Calculations on Si$_2$GeC [P$\bar{4}$m2, No. 115] with DFT-LDA yield a near-Fermi-level density of states (DOS, window half-width ≈ 0.4 eV) of 0.195 states/eV per atom.
With r2SCAN+rVV10, we obtain for a neutral vacancy on the aluminum sublattice (next to 8 Al, 1 Nb and 3 Ti) in TiNbAl$_6$ [C2/m, No. 12] (24-atom cell, from the pure elements) an E$_{form}$ of 2.97 eV.
With r²SCAN, we obtain for a silicon-for-gallium substitution in AlGaN$_2$ [P3m1, No. 156] (1 in 9) a length of lattice vector a of 3.145 angstrom, a c of 5.097 angstrom, an avg. dopant–NN distance (4 neighbors) of 1.773 angstrom and a change in cell volume per atom of -0.025 %.
Calculations on a neutral vacancy on the hafnium sublattice (site 2 of 2) in Hf$_2$N$_2$ClBr [R3m, No. 160] (24-atom cell, from the pure elements) with SevenNet-0+D3(BJ) (machine-learned potential) yield an E$_{form}$ of 11.35 eV.
Calculations on K2PtCl6-type Rb$_2$TiCl$_6$ with GGA-PBEsol yield an atomic volume of 27.0 Å³/atom. In experiments on it, the volume is 27.13 Å³/atom (diffraction).
Calculations on Ga substituting for Si (10-fold site) in CoNiSi4 [R-3m] (1 in 16) with DFT-LDA yield a substitutional energy of 0.52 eV.
Calculations on a neutral N vacancy (site 2 of 3) in YSc4N5 [R-3m] (30-atom cell, from the pure elements) with SCAN (remark: doubtful: it includes the strain energy of another functional's geometry) yield an E$_{form}$ of 3.94 eV.
With PBE+D3(BJ), we obtain for Ge substituting for Bi in In2SbBi [P4mm] (1 in 8) (remark: doubtful) a near-Fermi-level density of states (DOS, window half-width ≈ 0.4 eV) of 0.341 states/eV per atom.
Calculations on NbP(110) surface [I4$_1$md, No. 109] (8.2 Å film) with PET-OMat-S (machine-learned potential) yield a surface energy of 2.14 J/m2.
Calculations on a neutral Al-on-In antisite (next to 1 As and 3 Sb) in In2Al3As2Sb3 [Cm] (30-atom cell, from the pure elements) with GGA-PBEsol yield an E$_{form}$ of -0.22 eV.
With PET-OMAD-S (machine-learned potential), we obtain for ZrMoTe$_8$ [P422, No. 89] an atomic volume of 29.0 Å³/atom.
With PET-OMAD-S+D3(BJ) (machine-learned potential), we obtain for Bi4SSeTe4 [C2/m] a lowest optical phonon frequency at Γ (imaginary shown as negative) of 41.53 1/cm.
Calculations on Pd(001) surface [Fm$\bar{3}$m, No. 225] (9.8 Å film) with GGA-PBE yield an E$_{vac}$ − E$_F$ of 5.09 eV. In experiments on Pd (Fm-3m), the work function is 5.12 eV (given as minus the chemical potential of the bulk metal).
With PBE+D3(BJ), we obtain for an aluminum-for-silicon substitution (site 3 of 3) in SiO$_2$ [C2, No. 5] (1 in 8) a net μ$_{spin}$ per cell of 1 μ_B and a largest on-site spin moment of 0.184 μ_B.
Calculations on NaAg$_2$SbS$_4$(100) surface [I$\bar{4}$2m, No. 121] (6.1 Å film) with HSE06@PBE yield a calculated direct gap E$_g$,dir of 2.434 eV.
With PET-OMat-S (machine-learned potential), we obtain for InGa$_5$N$_6$(10$\bar{1}$0) surface [P31m, No. 157] (9.7 Å film) a surface energy of 1.56 J/m2.